BaHN (I4mm) by r²SCAN => atomic volume 17.4 Å3/atom
TaRh (P4/mmm) by MACE-MPA-0 (machine-learned potential) => atomic volume 15.9 Å3/atom
Pb2SnSTe2 (P-3m1) by r²SCAN => atomic volume 31.1 Å3/atom
bcc barium, -3% biaxial strain parallel to (001) by HSEsol => atomic volume 61.6 Å3/atom; vs expt.: unstrained Ba (Im-3m): volume = 62.50 Å³/atom (5 K, diffraction)